Computed values

CsKBrI (space group R3m) / hybrid DFT (HSE06) / computed band gap Eg: 4.78 eV
CsKRb₂Na₄Te₄ (space group I4mm) / HLE16 / computed band gap Eg: 3.39 eV
Zr₃S₄Te₂ (space group P3m1), -1% biaxial strain in the (0001) plane / HSE06+D3(BJ) / computed band gap Eg: 0.00 eV
HfPtPb (space group F-43m), on the lattice of HfNiPb / rSCAN / computed band gap Eg: 0.95 eV
Ti₂TaIr (space group P4₂/mmc) / WC / computed band gap Eg: 0.00 eV
Bi₄O₇ (space group P-1), -1% biaxial strain in the (001) plane / hybrid DFT (HSE06) / computed band gap Eg: 2.18 eV [experiment: unstrained Bi4O7 (P-1): band gap 1.89 eV (optical gap quoted from earlier work)]
AgIn2SnBi (space group P3m1) / OFR2 / computed band gap Eg: 0.00 eV
RbAgPbF₆ (space group P312) / DD-r2SCANH+SOC / computed band gap Eg: 6.18 eV
Cs2Cu2Cl2IBr (space group Amm2), +4.5% uniaxial strain along [001], other dimensions held / GLLB-SC / computed band gap Eg: 3.80 eV
Cs₂NaZnF₆ (space group Fm-3m), at 16 GPa / vdW-DF-C09 / computed band gap Eg: 0.00 eV
HfTi₂Te₆ (space group P-31m) / rVV10 / computed band gap Eg: 0.00 eV
LaRu₂Zn₂C (space group P4/mmm) / DFT (LDA) / computed band gap Eg: 0.00 eV
Ba₃Sr₃Te₂Se₄ (space group C2) / DFT-PBEsol / computed band gap Eg: 1.68 eV
Ag₄IClBr₂ (space group I-4) / hybrid DFT (HSE06) / computed band gap Eg: 2.50 eV
B3PAsSb (space group Cm) / hybrid DFT (HSE06) / computed band gap Eg: 1.30 eV
chalcopyrite ZnSnAs2 (space group I-42d), -1% biaxial strain in the (001) plane / evGW@r2SCAN / computed band gap Eg: 0.69 eV [experiment: unstrained ZnSnAs2 (I-42d): band gap 0.67 eV]
ZrV₄Mo (space group F-43m) / DFT (r2SCAN) / computed band gap Eg: 0.00 eV
TaAu (space group Cmme), at 5 GPa / SCAN+rVV10 / computed band gap Eg: 0.00 eV
AlB₃N₄ (space group Cm) / RS-DDH / computed band gap Eg: 4.25 eV
ZnGa₂SnN₄ (space group I-42m) / DFT (LDA) / computed band gap Eg: 0.86 eV
ScTi₂B₄ (space group Immm) / hybrid DFT (HSE06) / computed band gap Eg: 0.00 eV
Rb₂MgSnSe₄ (space group I-4) / DFT (LDA) / computed band gap Eg: 1.75 eV
NaTe (space group R3m) / hybrid DFT (HSE06) / computed band gap Eg: 0.91 eV
Ca2MgY3Te3Se3 (space group Cm) / DFT (r2SCAN) / computed band gap Eg: 0.00 eV
Gd₆As₂PSb₃ (space group C2/m) / hybrid DFT (HSE06) / computed band gap Eg: 0.00 eV
Lu2Si2O7 (space group Fd-3m) / DFT (r2SCAN) / computed band gap Eg: 5.71 eV [experiment: Lu2Si2O7 (C2/m): optical gap 7.15 eV (10 K, exciton peak in synchrotron VUV luminescence excitation)]
La₅Ta₂O₁₂ (space group C2/m) / HLE17 (remark: doubtful: a missing or small moment may come from starting with too little spin, or none) / computed band gap Eg: 0.00 eV
RbInO₂ (space group R3m) / hybrid DFT (HSE06) / computed band gap Eg: 3.65 eV
Zr₃Pd₄P₄ (space group I-42m) / hybrid DFT (HSE06) / computed band gap Eg: 0.00 eV
HgSiN₂ (space group I-42d), on the lattice of CdSiN2 / DD-RSH-CAM / computed band gap Eg: 2.08 eV
KTl₂InBr₄ (space group P2/m) / PBE0 / computed band gap Eg: 3.16 eV
Pt7Ni2 (space group P-31m), at 2.5 GPa / hybrid DFT (HSE06) / computed band gap Eg: 0.00 eV